Rb2WO4 (C2/m): calculated and measured properties

Volume: calculated: PET-MAD-S 1.6+D3(BJ) (machine-learned potential) 19.92 Å³/atom; r2SCAN+rVV10 19.76 Å³/atom; DFT (LDA) 18.76 Å³/atom; the RPA on the volume (on r2SCAN's orbitals) 19.81 Å³/atom; DFT-PBEsol 20.05 Å³/atom; DFT-r2SCAN 20.43 Å³/atom; HSEsol 20 Å³/atom; DFT-HSE06 21.05 Å³/atom; DFT-PBE 21.61 Å³/atom | expt.: 20.38 Å³/atom (diffraction)